Calculated properties

Within LAK, fcc Rh is found to have a cell volume per atom of 14.5 Å^3/atom. Experimentally, Rh (Fm-3m) has a volume of 13.75 Å³/atom (diffraction).
WP (P63mc) was studied in r2SCAN meta-GGA, where its DOS near EF (about ±0.2 eV) equals 0.609 states/eV per atom and its Fermi velocity averaged over the Fermi surface equals 4.660 10⁵ m/s.
Within MS2, RbNaH2O2 (Pm) (remark: doubtful: it includes the strain energy of another functional's geometry) is found to have a ΔHf of -1.24 eV per atom.
Within DFT (PBEsol), MnTa2O6 (P42/mnm) (on the lattice of MgTa2O6) is found to have a total magnetic moment per atom of 0.56 μB/atom.
Within DFT (PBE), a sheet of GeSe (-1% biaxial strain in its plane) is found to have a min. optical phonon freq. at Γ (imag. as negative) of 74.66 cm⁻¹.
cubic perovskite PbSnO3 (Pm-3m) was studied in r2SCAN meta-GGA, where its min. optical phonon freq. at Γ (imag. as negative) equals -108.4 cm⁻¹, its one-third of the trace of the high-frequency dielectric tensor equals 5.607, its directionally averaged long-wavelength refractive index equals 2.368 and its optical anisotropy Δn (ne − no) equals 0.000.
Within HSE06@PBE, 4H-SiC (+1.5% biaxial strain in the (0001) plane) is found to have a theoretical lowest direct band-gap energy E_dir of 4.434 eV. In the lab, unstrained SiC (3C, F-43m) shows a smallest direct gap of 6.0 eV (298 K).
Within DFT (PBE), cubic BaZrO3 (Pm-3m) (+1% uniaxial strain along [111], other dimensions held) is found to have an average nearest-neighbor distance of 2.299 Å, a shortest Ba–X distance (X in the first shell) of 2.995 Å and a d_max from Ba to its first coordination shell of 3.015 Å.
alpha-Sn (Fd-3m) (-1.5% biaxial strain in the (001) plane) was studied in DFT (PBEsol), where its DOS near EF (about ±0.2 eV) equals 0.068 states/eV per atom, its strain energy per atom equals 2.901 meV/atom and its mean biaxial stress (tension positive) equals -0.923 GPa.
Within DFT (PBEsol), Mo3Ru6Ni (P3m1) (+1% uniaxial strain along [1-100]) is found to have a DOS near EF (about ±0.2 eV) of 1.059 states/eV per atom, a strain energy per atom of 1.094 meV/atom and a uniaxial tensile stress (negative in compression) of 2.845 GPa.
Within SevenNet-0 (machine-learned potential), Ni3ZnB (Pm-3m) is found to have a ΔHf of -0.14 eV per atom.
Within AM05, defect chalcopyrite CdIn2Te4 is found to have a theoretical lowest direct band-gap energy E_dir of 0.904 eV. Experimentally, it has a smallest direct gap of 1.25 eV (293 K, unpolarized, optical absorption).